Simulation summary

O6SrTa2 in C2/m / PBEsol / mean atomic volume: 15 A^3/atom [observed: O6SrTa2 (Pnma): volume 13.12 Å³/atom (diffraction)]
O8PtSSe in Cm / rev-vdW-DF2 / mean atomic volume: 14 A^3/atom
CdSeTeZn in I212121, at p = 4 GPa / HSE06 / mean atomic volume: 27 A^3/atom
Ga2AlN3 in P3m1, -1.5% uniaxial strain along [0001] / PBEsol / mean atomic volume: 11 A^3/atom
AgSbS in C2/m / SG4 (remark: doubtful: it relaxed to a cell whose proportions differ from the given one's by over 8%) / mean atomic volume: 22 A^3/atom
Cu2SbTe in P-6m2 / PBEsol / mean atomic volume: 19 A^3/atom
AgAuInPd in I-4m2 / PBEsol / mean atomic volume: 17 A^3/atom
B20 NiSi / PET-OMAD-S (machine-learned potential) / mean atomic volume: 11 A^3/atom [observed: NiSi (Pnma): volume 12.15 Å³/atom (diffraction)]
AsGa2Sb in P-4m2, (001) biaxial strain, ε = +0.75% / r²SCAN / mean atomic volume: 26 A^3/atom
Ba2O3Sr2 in Cmm2 / HSE06 / mean atomic volume: 29 A^3/atom
BaGaMgSn2 in I-4m2 / r²SCAN / mean atomic volume: 29 A^3/atom
GaTi6Zn in Pm-3 / PBEsol / mean atomic volume: 16 A^3/atom
AsBaISr in R3m / HISS / mean atomic volume: 39 A^3/atom
B5N3As2 in Imm2 / r²SCAN / mean atomic volume: 9 A^3/atom
AlTe in Fm-3m / HSE06 / mean atomic volume: 25 A^3/atom
MoV2 in P-3m1 / TM / mean atomic volume: 14 A^3/atom
AlGa3NP3 in Pmm2 / r2SCAN+SOC / mean atomic volume: 18 A^3/atom
Zn3Cd2In2S8 in F222, -2.4% biaxial strain in the (001) plane / r²SCAN / mean atomic volume: 23 A^3/atom
BaGa2Sb in P4mm / HISS / mean atomic volume: 30 A^3/atom
Fe2Pd2Sc3Zr in I4mm / PBEsol / mean atomic volume: 16 A^3/atom
H2PdZr2 in I4/mmm / LDA / mean atomic volume: 12 A^3/atom
low cristobalite (O2Si) / r²SCAN / mean atomic volume: 14 A^3/atom [observed: volume 14.35 Å³/atom (diffraction)]
ZrO2 in P42/nmc, at 10 GPa / PBEsol / mean atomic volume: 11 A^3/atom [observed: ZrO2 (P42/nmc) at ambient pressure: volume 11.13 Å³/atom (diffraction)]
S2Se4Sn2Zr in P-3m1 / LDA / mean atomic volume: 23 A^3/atom